Simulation summary

1. B3 BeTe: r2SCAN+rVV10 a-axis lattice constant 5.638 Å [expt.: a = 5.617 Å]
2. SrHI3O9 [P21/c]: vdW-DF2 mean atomic volume 16.3 Å³/atom